DFT results

When Be1 O8 Si2 Zn3 [R3] is calculated with r²SCAN, the density is 4.05 g/cm³, the energy above competing phases is 18 meV/atom and the cohesive energy is 5.31 eV/atom.

We ran r²SCAN on Al2 Ge2 O7 [P2/m] and found that its electronic permittivity by r2SCAN is 3.41.

We ran r²SCAN on the (211) surface of Mg6SiO8 [Fm-3m] and found that its surface energy is 2.2 J/m².

When boron monosulfide [P6_3/mmc] is calculated with HSE06+D3, the calculated band gap is 2.4 eV. In the lab, BS (rhombohedral (r-BS), R-3m) shows an optical gap of 3.1 eV (powder, absorption onset at 400 nm, p-type, UV-vis absorption).

When HgTaO3 [I4122] is calculated with r²SCAN, the volume is 15 Å³ per atom.

When Pr2MgNiO6 [P21/m] is calculated with r²SCAN, the shear modulus is 83 GPa and the Young's modulus is 210 GPa.

We ran r²SCAN on Ruddlesden-Popper Ba2ZrO4 [I4/mmm] and found that its volume is 17 Å³ per atom. Measurements on it find a volume of 17.16 Å³/atom (diffraction).

When Bi2Cu3PdO7 (bismuth copper palladium oxide) [P2/m] is calculated with r²SCAN, the density is 8.20 g/cm³, the energy above competing phases is 86 meV/atom and the cohesive energy is 3.97 eV/atom.